Simulation summary

Q: What does r2SCAN meta-GGA give for GaInCuZr [Pmmm]?
A: The volume is 17.7 Å³ per atom.

Q: What does r2SCAN meta-GGA give for In₂Au₃Ag₃ [Pmmm]?
A: The volume is 18.4 Å³ per atom.

Q: What does r2SCAN meta-GGA give for Y₃La₁₂Ca [P4/mmm]?
A: The volume is 38.3 Å³ per atom.

Task: estimate the r2SCAN meta-GGA result for Cs4SrHg3F12 [Im-3m].
Answer: volume 19.8 Å³ per atom

Q: What does r2SCAN meta-GGA give for In₄AgIr [I4/mcm]?
A: The volume is 21.2 Å³ per atom.

Q: What does r2SCAN+U+rVV10 give for VTlCs₂Br₆ [Fm3̄m]?
A: The volume is 35.7 Å³ per atom.

Q: What does r2SCAN meta-GGA give for MgSc₂H₂ [I4/mmm]?
A: The volume is 14.6 Å³ per atom.

Task: estimate the r2SCAN meta-GGA result for Sc4Ru2PdZn [R-3m].
Answer: volume 17.0 Å³ per atom

Task: estimate the r2SCAN+rVV10 result for AgTlLiBr₃ [P2₁/m].
Answer: volume 27.1 Å³ per atom

Q: What does r2SCAN meta-GGA give for AuZr₃N [Pm3̄m]?
A: The volume is 17.6 Å³ per atom.

Q: What does r2SCAN meta-GGA give for RhCuAuZn [Pmmm]?
A: The volume is 13.9 Å³ per atom.

Q: What does r2SCAN meta-GGA give for ScAcTeO₆ [P312]?
A: The volume is 14.8 Å³ per atom.

Task: estimate the r2SCAN meta-GGA result for ZnCa₃O [Pm3̄m].
Answer: volume 22.2 Å³ per atom

When C2H4Cl2 (Pnma) is measured, the volume is 13.62 Å³/atom (160 K, diffraction).
Q: What does r2SCAN+rVV10 give for C2H4Cl2 [Pnma]?
A: The volume is 12.4 Å³ per atom.

Task: estimate the r2SCAN meta-GGA result for AuAgHf₂ [Pmma].
Answer: volume 19.3 Å³ per atom

Task: estimate the r2SCAN meta-GGA result for Ir₄LaSr [F4̄3m].
Answer: volume 19.0 Å³ per atom

Q: What does r2SCAN meta-GGA give for NiMgY₃ [P2₁/m]?
A: The volume is 26.8 Å³ per atom.

Task: estimate the r2SCAN meta-GGA result for Fe₅Si [Cmmm].
Answer: volume 11.6 Å³ per atom

Q: What does r2SCAN meta-GGA give for Pd₂Pa₃Si₄ [C2/m]?
A: The volume is 19.2 Å³ per atom.

Q: What does r2SCAN+rVV10 give for Tl5US5 [C2/m]?
A: The volume is 28.6 Å³ per atom.

Q: What does r2SCAN meta-GGA give for FeCo₂S₄ [P4₁22]?
A: The volume is 16.0 Å³ per atom.

Q: What does r2SCAN meta-GGA give for AuRhMg₅ [P4/mmm]?
A: The volume is 19.1 Å³ per atom.

Experimentally, C10H5FO3 (P-1) has a volume of 10.53 Å³/atom (293 K, diffraction).
Q: What does r2SCAN+rVV10 give for C₁₀H₅FO₃ [P1̄]?
A: The volume is 9.7 Å³ per atom.

Task: estimate the r2SCAN meta-GGA result for SnAlV₄ [Cmmm].
Answer: volume 15.3 Å³ per atom